Calculated properties

compound & symmetry & case & observed & functional & remark & result \\
\hline
Cs2SnClBr5 & I4mm & - & - & HSE06 & - & mean atomic volume 37.8 A^3/atom \\
orthorhombic Br$_3$Cs$_2$HgI & No. 71 & - & - & PET-MAD-S 1.6 (machine-learned potential) & - & mean atomic volume 43.3 A^3/atom \\
hexagonal AsSn & No. 194 & - & - & vdW-DF3-opt1 & - & calculated bandgap energy 0.00 eV \\
orthorhombic AlGa$_3$N$_2$P$_2$ & No. 35 & - & - & HSE06 & - & calculated bandgap energy 0.35 eV \\
triclinic Br$_5$ClGaGeRb & No. 1 & - & - & MACE-MPA-0 (machine-learned potential) & - & ΔH$_f$ -1.13 eV per atom \\
monoclinic Al$_4$Ge$_4$Sc$_3$Y & No. 8 & - & - & LDA & - & density of states within about 0.4 eV of the Fermi energy 0.349 states/eV per atom \\
tetragonal AlCu$_2$Y$_3$ & No. 123 & - & - & SCAN & doubtful: it includes the strain energy of another functional's geometry & ΔH$_f$ -0.35 eV per atom \\
cubic Co$_2$NbZn & No. 225 & - & - & TM & - & calculated bandgap energy 0.00 eV \\
monoclinic AlAsB$_2$GaP$_3$ & No. 6 & - & - & r²SCAN & - & electron effective mass m* 0.40 m_e \\
trigonal Pt$_3$SSe$_3$Te$_2$ & No. 156 & - & - & r²SCAN+D3(BJ) & - & density of states within about 0.2 eV of the Fermi energy 0.233 states/eV per atom \\
cubic CuGeRh$_2$ & No. 225 & - & - & TM & - & density of states within about 0.2 eV of the Fermi energy 0.391 states/eV per atom; mean Fermi velocity ⟨v$_F$⟩ 5.170 10⁵ m/s \\
rhombohedral S$_2$Ti & No. 160 & - & S2Ti (C2/m): volume 39.12 Å³/atom (diffraction) & rVV10 & - & mean atomic volume 19.6 A^3/atom \\
orthorhombic Ca$_2$O$_7$Ta$_2$ & No. 63 & under 20 GPa & - & HSE06 & - & calculated bandgap energy 4.48 eV \\
tetragonal GaGePt$_6$ & No. 121 & - & - & HSE06 & - & density of states within about 0.2 eV of the Fermi energy 0.418 states/eV per atom \\
tetragonal Ag$_2$GeMgSe$_4$ & No. 82 & uniaxial [100] strain of +1.6%, laterally clamped & - & PBEsol & without LO-TO splitting & ω$_{max}$(Γ) 269 cm-1 \\
hexagonal NiPPd & No. 189 & - & - & optPBE-vdW & - & calculated bandgap energy 0.00 eV \\
tetragonal CHf$_2$N$_2$Ti & No. 107 & lattice fixed to that of TiNb$_2$CN$_2$ & - & r²SCAN+SOC & - & calculated bandgap energy 0.00 eV \\
Ca2In2S5 & P-3m1 & +0.8% biaxial strain in the (0001) plane & - & r²SCAN+D3(BJ)-ATM & - & E$_{strained}$ − E$_{unstrained}$ 0.981 meV per atom; mean in-plane normal stress in the tension-positive convention 0.776 GPa \\
ZrPdAg2 & I4/mmm & - & - & HSE06 & - & calculated bandgap energy 0.00 eV \\
monoclinic AsGe$_4$Li$_2$Sb$_5$ & No. 8 & - & - & PBEsol & without LO-TO splitting & ω$_{max}$(Γ) 452 cm-1 \\
tetragonal AgPt$_3$Ru$_2$ & No. 123 & - & - & vdW-DF2 & doubtful: it includes the strain energy of another functional's geometry & ΔH$_f$ 0.20 eV per atom \\
monoclinic S$_3$SeSn$_6$Te$_2$ & No. 8 & - & - & BLYP & doubtful: it relaxed to a cell whose proportions differ from the given one's by over 8% & ΔH$_f$ -0.35 eV per atom \\
ScRhAu2 & I4/mmm & - & - & LDA & - & ΔH$_f$ -0.68 eV per atom \\
tetragonal La$_2$MgY & No. 119 & - & - & r²SCAN & - & unit cell dimension a 5.028 Å; length of lattice vector c 10.30 Å; crystal density 4.987 g cm⁻³; mean nearest-neighbour distance 3.556 Å \\
monoclinic AcLaS$_4$Tl$_2$ & No. 10 & - & - & SG4 & - & mean atomic volume 28.9 A^3/atom \\
trigonal Hf$_2$N$_3$Y & No. 164 & - & - & mBEEF & - & ΔH$_f$ -1.88 eV per atom \\
tetragonal Ba$_2$Cd$_4$GeSi$_3$Sr$_2$ & No. 107 & lattice fixed to that of Ba$_2$Sr$_2$Mg$_4$Si$_3$Ge & - & LDA & - & density of states within about 0.4 eV of the Fermi energy 0.255 states/eV per atom \\
hexagonal AsCuY & No. 194 & - & - & PBEsol & - & phonon-limited in-plane resistivity ρ$_{ab}$ at 300 K 31.02 micro-ohm cm; phonon-limited electrical resistivity ρ$_c$ at 300 K 43.72 micro-ohm cm; λ 0.437; electron mean free path λ (300 K) 4.417 nm \\
Li3SbSe2S2 & Fmm2 & - & - & TPSSh & - & calculated bandgap energy 2.47 eV \\
orthorhombic Be$_3$CdS$_3$Se & No. 25 & [100] axis strained uniaxially by -1.5% & - & MACE-MPA-0 (machine-learned potential) & - & E$_{strained}$ − E$_{unstrained}$ 1.338 meV per atom; uniaxial tensile stress (negative in compression) -1.620 GPa \\
Hf2Sn3S10 & P-3m1 & +1.8% shear strain between [11-20] and [0001] & - & MACE-MPA-0+D3(BJ) (machine-learned potential) & - & E$_{strained}$ − E$_{unstrained}$ 0.263 meV per atom; shear component of the stress tensor 0.214 GPa \\
B2 AuMg & - & (001) biaxial strain, ε = +2.25% & - & HSE12+SOC & - & density of states within about 0.2 eV of the Fermi energy 0.239 states/eV per atom; mean Fermi velocity ⟨v$_F$⟩ 15.47 10⁵ m/s \\